At the PBE level, tetragonal CsPbI<sub>2</sub>Cl [P4/mmm] shows an incompressibility of 17 GPa.
According to PET-OMat-S+D3(BJ) (machine-learned potential), orthorhombic SrAlInS<sub>4</sub> [Ama2] has a transverse sound velocity v<sub>t</sub> of the polycrystalline aggregate of 2.549 km s⁻¹ and an elastic Debye temperature θ<sub>D</sub> of 291.9 K.
According to HSE06@PBE, a neutral Si-on-Sn antisite in SnSi4C5 [R3m] (40-atom cell) has a theoretical largest E<sub>g</sub> near the Fermi energy of 2.208 eV and a theoretical gap between the highest occupied and lowest unoccupied levels of 2.208 eV.
At the MACE-MPA-0 (machine-learned potential) level, Ti substituting for In (site 2 of 3) in In3Al2N5 [R3m] (1 in 12) shows a substitution energy of -3.6 eV.
According to r2SCAN, a C<sub>P</sub> center in rhombohedral boron subphosphide (B<sub>6</sub>P) [R-3m] (site fraction 1/4) (remark: doubtful: the moment doesn't fit the electron count, so bands are partly filled on this k-mesh) has a net spin magnetic moment per cell of 0.624 μB and a max. atomic spin moment m<sub>s</sub> of 0.032 μB.
At the PBEsol level, a (1 1 0)-oriented surface of monoclinic Pb<sub>2</sub>SSe [P2/m] (7.4 Å slab) shows a nearest-neighbor distance averaged over all atoms of 2.740 angstrom, a distance between the top and bottom atomic planes of the slab of 6.562 angstrom and a shortest interatomic contact of 2.672 angstrom.
According to PBE, a (1 0 0)-oriented surface of tetragonal HfTiN<sub>2</sub> [P4/nmm] (4.7 Å slab) has a workfunction of 3.5 eV.
At the AM05 level, trigonal Ga<sub>5</sub>AlAs<sub>6</sub> [P3m1] shows a theoretical largest E<sub>g</sub> near the Fermi energy of 0.609 eV and a theoretical gap between the highest occupied and lowest unoccupied levels of 0.609 eV.
According to HSE03, orthorhombic PbSnO<sub>2</sub> [Pmm2] has a theoretical largest E<sub>g</sub> near the Fermi energy of 0.720 eV and a theoretical gap between the highest occupied and lowest unoccupied levels of 0.720 eV.
According to HSE06@PBE, the (0001) surface of corundum-type In2O3 [R-3c] (4.8 Å film) has a valence band maximum below the vacuum level of 6.8 eV. When In2O3 (Ia-3) is measured, the ionisation energy is 8.15 eV.
According to PBEsol0, a (0 1 0)-oriented surface of monoclinic In<sub>3</sub>Ga<sub>3</sub>Sb<sub>2</sub>As<sub>4</sub> [Cm] (6.4 Å slab) has an electron affinity of 4.1 eV.
According to PBE+D3, a H<sub>O</sub> center in alpha-quartz germanium dioxide [P3<sub>1</sub>21] (site fraction 1/18) (remark: doubtful: it includes the strain energy of another functional's geometry) has a substitution energy of 3.4 eV.
According to PBEsol, a V<sub>Zr</sub><sup>0</sup> center in α-zirconium [P6<sub>3</sub>/mmc] (simulation box of 36 atoms) has a N(E) within ~0.4 eV of E<sub>F</sub> of 1.111 states/eV per atom.
According to PET-OMat-S (machine-learned potential), triclinic HfTiV<sub>2</sub>O<sub>8</sub> [P1] has a transverse sound velocity v<sub>t</sub> of the polycrystalline aggregate of 4.110 km s⁻¹ and an elastic Debye temperature θ<sub>D</sub> of 611.6 K.
At the PBEsol level, a (1 1 0)-oriented surface of gallium phosphide (GaP) (5.8 Å slab) shows a surface energy σ of 0.9 J m⁻². As measured, it has a surface energy of 1.5 J/m² (single crystal, (110) face, indentation bend fracture).
According to LDA, an Al<sub>Cd</sub> center in rocksalt cadmium sulfide (site fraction 1/16) has a length of lattice vector a of 5.324 angstrom, a doped-site bond distance d<sub>avg</sub>, averaged over the 6 nearest neighbours of 2.475 angstrom and a ΔV<sub>atom</sub>/V<sub>atom</sub> of -0.902 %.
According to PBEsol, a neutral Cu vacancy in Cu2Ga2S3Se [C2] (32-atom cell, from the pure elements) has an E<sub>f</sub> of 0.7 eV.
According to PET-OMAD-S (machine-learned potential), a P<sub>Te</sub> center (site 2 of 3) in monoclinic Cd<sub>2</sub>Zn<sub>4</sub>S<sub>3</sub>Te<sub>3</sub> [Cm] (site fraction 1/9) has a substitution energy of 0.7 eV.
According to LAK, tetragonal CuPt [P4/mmm] has an atomic volume of 14 Å³/atom.
At the PBE level, monoclinic Ge<sub>2</sub>BiSbTe<sub>5</sub> [Cm] shows a shortest interatomic contact of 2.731 angstrom.
According to PBE, a (0 1 0)-oriented surface of orthorhombic PtPdSi<sub>2</sub> [Pmn2<sub>1</sub>] (11.1 Å slab) (remark: doubtful: it includes the strain energy of another functional's geometry) has a surface energy σ of 1.5 J m⁻².
At the WC level, cubic Ta<sub>6</sub>SnPb [Pm-3] (remark: doubtful: it includes the strain energy of another functional's geometry) shows an E<sub>f</sub> of 0.1 eV per atom.
At the PBEsol level, the (001) surface of lautite (CuAsS) [Pnma] (10.9 Å film) shows a workfunction of 4.8 eV.
At the TPSS level, an Ag<sub>Sn</sub> center in tetragonal SnGeO<sub>4</sub> [P-42<sub>1</sub>m] (site fraction 1/4) (remark: doubtful: the moment doesn't fit the electron count, so bands are partly filled on this k-mesh) shows a theoretical largest E<sub>g</sub> near the Fermi energy of 0.422 eV and a theoretical gap between the highest occupied and lowest unoccupied levels of 0.000 eV.
According to LDA, TiHfSe4 [P-3m1] has a N(E) within ~0.4 eV of E<sub>F</sub> of 0.260 states/eV per atom.
At the SevenNet-l3i5 (machine-learned potential) level, a N<sub>S</sub> center in monoclinic PdSeS [P2<sub>1</sub>/c] (site fraction 1/8) (remark: doubtful: it includes the strain energy of another functional's geometry) shows a substitution energy of 2.1 eV.
At the mBJ level, tetragonal HZO (HfZrO<sub>4</sub>) [P-4m2] shows a theoretical largest E<sub>g</sub> near the Fermi energy of 5.408 eV and a theoretical gap between the highest occupied and lowest unoccupied levels of 5.408 eV.
At the AM05 level, a (0001)-oriented surface of ilmenite-type calcium stannate (20.3 Å slab) (remark: doubtful: it includes the strain energy of another functional's geometry) shows a surface energy σ of 0.9 J m⁻².
According to r2SCAN, a (1 0 0)-oriented surface of D022 zirconium trialuminide (7.9 Å slab) (remark: doubtful: it includes the strain energy of another functional's geometry) has a surface energy σ of 1.9 J m⁻².
At the rev-vdW-DF2 level, a sheet of orthorhombic lead iodide (PbI<sub>2</sub>) [Cmce] (3 monolayers) shows a theoretical band gap of 2.3 eV. As measured, PbI2 (R-3m) has a band gap of 2.8 eV (film, 2 layers, scanning tunnelling spectroscopy).
According to optB88-vdW, a (11-20) film of ScBC (about 7 Å thick) has a workfunction of 3.8 eV.
At the PBEsol+SOC level, a sheet of Zr<sub>3</sub>Cl<sub>2</sub>F<sub>4</sub> shows an electron affinity of 2.9 eV.